{"formula": "MgSc2SiO6", "sg": "P21/c, monoclinic", "xc": "DFT-r2SCAN", "computed smallest direct gap [eV]": 5.27}
{"formula": "SrCaAlTaO6", "sg": "I-4, tetragonal", "case": "(001) slab", "xc": "DFT-r2SCAN", "surface formation energy [J/m2]": 1.42}
{"formula": "Tm3MgPt12", "sg": "P4/mmm, tetragonal", "xc": "DFT-r2SCAN", "E_form [eV per atom]": -1.03}
{"formula": "Ta3Ir12Ge2", "sg": "P21/m, monoclinic", "xc": "DFT-r2SCAN", "average volume per atom [A^3/atom]": 15.0}
{"formula": "AlCrO3", "sg": "R3c", "xc": "DFT-HSE06", "computed smallest direct gap [eV]": 4.79, "theoretical density [g/cm³]": 4.65, "ΔE vs. competing phases [meV per atom]": 18}
{"formula": "Ni4Zn3Ge", "sg": "Im-3m", "xc": "DFT-r2SCAN", "net magnetization [μ_B/atom]": 0.00}
{"formula": "Ta7Ni18Pd3", "sg": "C2/m, monoclinic", "xc": "DFT-r2SCAN", "modulus of rigidity [GPa]": 100, "E-modulus [GPa]": 263}
{"formula": "La2MgO4", "sg": "Pbam, orthorhombic", "xc": "DFT-HSE06", "average volume per atom [A^3/atom]": 14.5}
{"formula": "OsSi2P4", "sg": "P1, triclinic", "xc": "DFT-r2SCAN", "modulus of rigidity [GPa]": 112, "E-modulus [GPa]": 269}
{"formula": "K4Pd3S2", "sg": "P-3m1, trigonal", "case": "V(S)[0] center", "xc": "DFT-r2SCAN", "change in net spin moment caused by a single vacancy [Bohr magnetons]": 0.00}
{"formula": "Mg2HfGe5Se12", "sg": "P312, trigonal", "xc": "DFT-r2SCAN", "theoretical density [g/cm³]": 4.99, "ΔE vs. competing phases [meV per atom]": 53, "cohesive energy [eV per atom]": 3.65}
{"formula": "Nd5NSe4", "sg": "R-3m, rhombohedral", "case": "(10-110) slab", "xc": "DFT-r2SCAN", "adsorption energy of the undissociated NH3 molecule with the r²SCAN meta-GGA [eV]": -0.83}
{"formula": "monoclinic sodium hexafluoroscandate", "xc": "DFT-r2SCAN", "average volume per atom [A^3/atom]": 12.8, "lab value": "volume = 13.20 Å³/atom (diffraction)"}
{"formula": "Cs3GdSc2O6", "sg": "C2/m, monoclinic", "xc": "DFT-HSE06", "computed smallest direct gap [eV]": 3.78, "computed band gap with SOC [eV]": 3.56}
{"formula": "RbPtGa6", "sg": "P4/mmm, tetragonal", "xc": "DFT-r2SCAN", "average volume per atom [A^3/atom]": 20.4}
{"formula": "Li2TiB4", "sg": "R-3m, rhombohedral", "xc": "DFT-r2SCAN", "E_form [eV per atom]": -0.61}